DFT results

## L12 Pd3Fe (Pm-3m)
EAM (force field) results
Hill shear modulus: 58.63 GPa
Hill-averaged Young's modulus: 160.0 GPa
elastic modulus C11: 242.2 GPa
elastic modulus C12: 174.0 GPa
elastic modulus C44: 84.30 GPa
polycrystalline Poisson's ratio ν (Hill average): 0.364
experiment: C11 = 206 GPa (L12 ordered (Cu3Au type), 80 K), C44 = 90 GPa (L12 ordered (Cu3Au type), 80 K)